compound, space group, system, theory, remark, result, experiment
Cd3Sn2MgO6, P4mm, at 1.5 GPa, DFT (LDA), doubtful, density of states within about 0.4 eV of the Fermi level 0.075 states/eV per atom, -
Ba2PbSnO6, Fm-3m, at 6 GPa, DFT (PBEsol), -, volume 14 Å³/atom, -
B2 MgAg, -, -, DFT (PBEsol), without LO-TO splitting, highest zone-center phonon 210 cm-1, -
WN, I4/mmm, +1.2% biaxial strain in the (001) plane, DFT (PBE), -, strain normal to the (001) plane -1.609 %, -
yttrium sesquiselenide, R-3m, -, HSE06@PBE, -, theoretical smallest direct gap 3.045 eV, -
LiC, Immm, -, PBEsol+D3(BJ), -, volume 11 Å³/atom, volume 11.99 Å³/atom (diffraction)
wurtzite magnesium sulphide, P63mc, -, optB88-vdW, without LO-TO splitting, highest zone-center phonon 337 cm-1, MgS (Fm-3m): highest zone-centre phonon 240 cm⁻¹ (infrared spectroscopy)
PtPd2Ni5Si8, Pm, -4.5% biaxial strain in the (100) plane, RPBE, -, density of states within about 0.4 eV of the Fermi level 0.278 states/eV per atom, -
SnGeSb4Te8, Cm, -, DFT (PBEsol), -, shortest distance from Sn to its first shell of neighbours 2.887 Å; longest distance from Sn to its first shell of neighbours 3.352 Å, -
diindium pentatelluride, I4/m, -, DFT (PBEsol), doubtful, static dielectric constant 25, -
Au2InSnSb2, R3m, +0.75% uniaxial strain along [0001], PET-OMAD-S (machine-learned potential), -, "energy relative to the unstrained cell 0.454 meV/atom; uniaxial stress, positive in tension -0.021 GPa", -
H2NiO2, P-3m1, started as P-3m1, r2SCAN+rVV10, -, bulk modulus 78 GPa, bulk modulus 88 GPa